First-principles data

With r2SCAN, we obtain for La2RhIn4Pb2 (I4/mmm) (on the lattice of La2RhIn4Ge2) a bulk modulus of 103 GPa.
With evGW0@PBEsol, we obtain for Mo2W2SeTe7 (P3m1, no. 156) (+2% strain along the [1-100] axis, no transverse cell relaxation) a calculated band gap of 0.8 eV.
With BLYP, we obtain for Ga2CuIr2FeTi2 (P-4m2, no. 115) (ordered P-4m2 structure with 100% unlike-atom pairs) (remark: doubtful) a spin polarisation near the Fermi level of 4.53 % and a largest spin moment on one atom of 0.081 μB.
Calculations on Pb2SeS (P4/mmm, no. 123) (+1.5% [001]/[110] shear strain) with PBEsol yield an energy relative to the unstrained cell of 0.272 meV/atom and a shear stress of 0.273 GPa.
Calculations on Cu3Pt2Co2 (C2/m, no. 12) (+1.5% isotropic strain within the (001) plane) with MACE-MPA-0 (machine-learned potential) yield a volume of 13 Å³ per atom.
With PBEsol, we obtain for In3Rh4Sc (Pmmm, no. 47) (uniaxially strained by -3% along [010]) a density of states within about 0.2 eV of the Fermi level of 0.271 states/eV per atom, an energy relative to the unstrained cell of 6.793 meV/atom and a uniaxial stress, positive in tension of -4.354 GPa.
With BEEF-vdW, we obtain for ZrCrPt6 (P4/mmm) (on the lattice of VCrPt6) a net moment of 0.4 μB per atom.
Calculations on CrNb3C3 (R3m, no. 160) (+1.5% isotropic strain within the (0001) plane) with SCAN yield a calculated band gap of 0.0 eV.
Calculations on SnPb5S5Se (Pm, no. 6) with HSE06 (remark: doubtful: the cell may not be fully relaxed) yield a shortest distance from Se to its first shell of neighbours of 3.011 Å and a longest distance from Se to its first shell of neighbours of 3.058 Å.
With HSE06+D3, we obtain for Mo2SSe3 (P21/m, no. 11) a lattice constant a of 5.589 Å, a lattice constant b of 3.230 Å, a lattice constant c of 12.98 Å, a density of 6.531 g/cm³, a mean distance to the nearest neighbour of 2.443 Å and a β of the conventional cell of 90.45 °.
Calculations on HfSe3 (P21/m) (+0.75% uniaxial strain along [010]) with HSE06+D3 yield a calculated smallest direct gap of 1.421 eV, an energy relative to the unstrained cell of 0.505 meV/atom and a uniaxial stress, positive in tension of 0.963 GPa.
Calculations on SnBaO3 (R-3m, no. 166) with HSE06 yield a calculated smallest direct gap of 4.150 eV, a shear modulus (Hill average) of 37.86 GPa, a Young's modulus (Hill average) of 101.3 GPa, an elastic constant C11 of 174.6 GPa, an elastic constant C12 of 61.41 GPa and an elastic constant C13 of 58.42 GPa. In experiments on SnBaO3 (Pm-3m), the shear modulus is 99.9 GPa (polycrystal, 95% dense, ultrasonic pulse-echo). In experiments on SnBaO3 (cubic perovskite, Pm-3m), the smallest direct gap is 3.1 eV (single crystal, optical transmission). In experiments on SnBaO3 (cubic, Pm-3m), the Young's modulus is 244 GPa (ceramic, 298 K, about 95% dense).